r²SCAN gives Tm3Pt5 (space group Cmcm) a volume of 18.8 A^3/atom.

r²SCAN predicts that Tl2PbBi (space group P4/mmm) has a volume of 31.1 A^3/atom.

r²SCAN+rVV10 gives copper gallium diselenide (space group No. 33) a volume of 21.5 A^3/atom. When CuGaSe2 (I-42d) is measured, the volume is 21.76 Å³/atom (293 K, diffraction).

GGA-PBEsol gives YbAlB4 (space group Pbam) a volume of 9.7 A^3/atom. Measurements on it find a volume of 9.93 Å³/atom (298 K, diffraction).

r²SCAN predicts that Ta<sub>2</sub>Fe<sub>3</sub>Ge (space group No. 194) has a volume of 13.6 A^3/atom.

HSEsol predicts that Ag<sub>8</sub>Al<sub>7</sub>RhTe<sub>16</sub> (space group No. 82) has a volume of 29.6 A^3/atom.

HSE predicts that Sr<sub>3</sub>Nd<sub>4</sub>O<sub>9</sub> (space group No. 9) has a volume of 15.5 A^3/atom.

r²SCAN gives In<sub>3</sub>Al<sub>8</sub>BiP<sub>12</sub> (space group No. 1) a volume of 22.5 A^3/atom.

r²SCAN gives Sc<sub>3</sub>Co<sub>2</sub>Si<sub>3</sub> (space group No. 63) a volume of 15.6 A^3/atom.

r²SCAN+rVV10 predicts that Hg<sub>4</sub>CdTeSe<sub>4</sub> (space group No. 160) has a volume of 30.0 A^3/atom.

r²SCAN predicts that PuPt<sub>5</sub> (space group No. 191) has a volume of 18.3 A^3/atom.

r²SCANh predicts that Ba<sub>7</sub>SrCa<sub>8</sub>La<sub>8</sub>Bi<sub>8</sub>O<sub>48</sub> (space group No. 22) has a volume of 15.3 A^3/atom.

vdW-DF-cx predicts that HfTa<sub>2</sub>Te<sub>6</sub> (space group No. 12) has a volume of 26.7 A^3/atom.

r²SCAN predicts that YHfSn (space group I4/mmm) has a volume of 25.9 A^3/atom.

r²SCAN gives Zr<sub>5</sub>ZnSn<sub>3</sub> (space group No. 193) a volume of 21.3 A^3/atom.

r²SCAN predicts that MgZrN<sub>2</sub> (space group No. 166) has a volume of 11.5 A^3/atom.

HSE06+D3 gives YW<sub>7</sub>S<sub>16</sub> (space group No. 160) a volume of 17.5 A^3/atom.

r²SCAN+rVV10 gives BiScSe3 (space group P21/m) a volume of 27.4 A^3/atom.

r²SCAN+rVV10 gives Cu4MnTe4 (space group P-3m1) a volume of 22.1 A^3/atom.

r²SCAN predicts that Ca<sub>2</sub>Rh<sub>2</sub>As (space group No. 43) has a volume of 20.8 A^3/atom.

r²SCAN gives Ca4SiN4 (space group P21/c) a volume of 14.8 A^3/atom. In the lab, Ca4SiN4 (P21/c) shows a volume of 15.05 Å³/atom (293 K, diffraction).

vdW-DF3-opt2 predicts that Al(SH)S (space group No. 36) has a volume of 17.2 A^3/atom.

r²SCAN gives Sc<sub>2</sub>Mo<sub>4</sub>Al<sub>3</sub>C<sub>3</sub> (space group No. 63) a volume of 14.2 A^3/atom.

r²SCAN predicts that magnesium pyroarsenate (space group No. 5) has a volume of 11.8 A^3/atom. Experiment gives Mg2As2O7 (C2/m) a volume of 11.77 Å³/atom (diffraction).